Simulation summary

According to r2SCAN, MgB2N2 [R-3m] has a bulk modulus of 260 GPa.
According to r2SCAN+U, rhombohedral LaCuO3(10-17) surface (remark: may be polar) has a surface energy of 1.38 J/m².
According to r2SCAN, Zr5Hg4C2N2 [P3m1] has a volume of 16.6 Å³ per atom.
At the HSE06 level, La2HfO5 [C2/c] shows a formation energy of -3.59 eV per atom.
According to r2SCAN+rVV10, Cs2NaBiCl6 [Fm-3m] has a net magnetic moment of 0.00 μB per atom.
At the HSE06+D3 level, HgCdTeS [R3m] shows a computed least direct gap of 0.37 eV, a density of 6.80 g/cm³ and an energy above competing phases of 82 meV/atom.
At the r2SCAN level, SrLaGaZrO6 [Pc] shows a computed least direct gap of 4.98 eV.
At the HSE06 level, RuC53 [F-43m] shows a net magnetic moment of 0.00 μB per atom.
At the r2SCANh level, Sr16Ca7AlNbW7O48 [P1] shows a formation energy of -3.06 eV per atom.
According to r2SCAN, Ca4Ru6O19(110) surface [I23] has a surface energy of 1.11 J/m².
According to r2SCAN, In8Ge7O24(CO4) [Pm] has a density of 5.71 g/cm³, an energy above competing phases of 49 meV/atom and a cohesive energy of 4.77 eV/atom.
At the r2SCAN level, Ti9Si12Se2S [I-4m2] shows a shear modulus of 91 GPa and a Young's modulus of 219 GPa.
According to HSE06, AgTaTeO6 [P312] has a volume of 14.2 Å³ per atom.
According to r2SCAN, AgNiO2 [P1] has a volume of 12.3 Å³ per atom. Experiment gives AgNiO2 (R-3m) a volume of 11.45 Å³/atom (diffraction).
According to r2SCAN, BiRhTeO6 [P-31c] has a net magnetic moment of 0.00 μB per atom.
At the r2SCAN level, a neutral N vacancy in HfTi2Sn3B2O9N2 [P312] shows a change of the net moment by a vacancy of 1 μB.
According to r2SCAN, TaO2(001) surface [I41/a] has an ionization potential of 4.52 eV.
According to r2SCAN+U, Ba6Cm2Mo3O18 [P-1] has a density of 6.90 g/cm³ and an energy above competing phases of 31 meV/atom.
According to r2SCAN, TaSbO5(111) surface [Cc] (remark: may be polar) has a surface energy of 1.26 J/m².
At the r2SCAN level, La2SnO(110) surface [I-42d] shows a surface energy of 0.57 J/m².
At the r2SCAN level, PbSbF7 [P-1] shows a density of 5.53 g/cm³, an energy above competing phases of 8 meV/atom and a cohesive energy of 3.84 eV/atom.
According to r2SCAN, Ba7Ru8O32 [P1] has a shear modulus of 14 GPa and a Young's modulus of 38 GPa.
According to r2SCAN+rVV10, GdIn13TeSe20 [P1] has a computed band gap of 0.94 eV.
According to r2SCAN, NiCu6Zn8 [Pm-3m] has a shear modulus of 35 GPa and a Young's modulus of 96 GPa.